According to HSE06, the tetragonal Rh2TaMg(100) surface [I4/mmm, No. 139] (8.4 Å thin film) has a calculated band-gap energy of 0.00 eV. According to TM, tetragonal InAlGa2Ru8Sc4 [I4/mmm, No. 139] has a calculated band-gap energy of 0.00 eV. At the r²SCAN level, tetragonal Ta5Te4 [I4/m, No. 87] (remark: doubtful: it relaxed to a cell whose proportions differ from the given one's by over 8%) shows a calculated band-gap energy of 0.00 eV. At the HSE06 level, the tetragonal PtCoFe2(100) surface [I-4m2, No. 119] (7.2 Å thin film) shows a calculated band-gap energy of 0.00 eV. At the AM05 level, Y2ZrZn3 [P-3m1] shows a calculated band-gap energy of 0.00 eV. At the HSE06 level, monoclinic Sn2In3Ag2 [C2/m, No. 12] shows a calculated band-gap energy of 0.00 eV. At the HSE06 level, the L12 Pd3Fe(311) surface [Pm-3m, No. 221] (4.6 Å thin film) shows a calculated band-gap energy of 0.00 eV. Measurements on bulk Pd3Fe (Pm-3m) find a band gap of 0 eV (a metal, no gap). According to r²SCAN, the famatinite-type Ga3InN4(100) surface (9.3 Å thin film) has a calculated band-gap energy of 0.64 eV. In experiments on In0.25Ga0.75N (alloy, wurtzite, P63mc), the band gap is 2.71 eV (film, spectroscopic ellipsometry).